Simulation summary

compound	space group	case	method	remark	result	experimental value
monoclinic HfSn₄S₈Se₂	C2/m, no. 12	+3% (001) biaxial strain	r2SCAN+D3(BJ)	-	volume 24 Å³ per atom	-
orthorhombic Ca₂PtAu	Amm2, no. 38	+2.4% [100] uniaxial strain	r2SCAN meta-GGA	-	volume 24 Å³ per atom	-
monoclinic platinum(IV) sulfide	P2₁/c, no. 14	-	rev-vdW-DF2	-	volume 19 Å³ per atom	PtS2 (P-3m1): volume = 18.26 Å³/atom (diffraction)
cadmoselite (cadmium(II) selenide)	-	under +4.5% shear between [0001] and [11-20]	DFT (PBEsol)	-	energy relative to the unstrained cell 2.285 meV/atom; shear stress 0.579 GPa	-
tetragonal Au₈Ag	I4/mmm, no. 139	-	r2SCAN meta-GGA	doubtful: the k-mesh, or the interpolation on it, may be too coarse	lattice constant a 10.48 Å; lattice constant c 2.898 Å; mean distance to the nearest neighbour 2.854 Å; shortest distance from Au to its first shell of neighbours 2.852 Å; longest distance from Au to its first shell of neighbours 2.898 Å	-
orthorhombic Mo₂NbW₅	Cmmm, no. 65	-	r2SCAN meta-GGA	-	bulk modulus 288 GPa	-
PbCd2ZnSe4	P1	P1 order with 58% unlike pairs	HSE06 hybrid DFT	-	density 5.988 g/cm³; mean distance to the nearest neighbour 2.592 Å; lattice constant a 7.452 Å; lattice constant b 8.395 Å; lattice constant c 8.626 Å	-
CuCrSnSe4	Imma	-	r2SCAN meta-GGA	-	net magnetic moment 0.4 μB per atom	-
hexagonal Al₄SiC₄	-	-1% (0001) biaxial strain	HSE06 hybrid DFT	-	volume 11 Å³ per atom	unstrained Al4SiC4 (P63mc): volume = 11.20 Å³/atom (298 K, diffraction)
trigonal Zr₃NbMg₂C₂	P-3m1, no. 164	0% unlike-species pairs, P3m1 ordering	DFT-LDA	doubtful: it includes the strain energy of another functional's geometry	formation energy -0.4 eV per atom	-
tetragonal CZGSe	I-4, no. 82	-	DFT (PBEsol)	-	formation energy -0.3 eV per atom	-
tetragonal RbHg₄Bi₃	P4/mmm, no. 123	-	SevenNet-l3i5 (machine-learned potential)	-	bulk modulus 28 GPa	-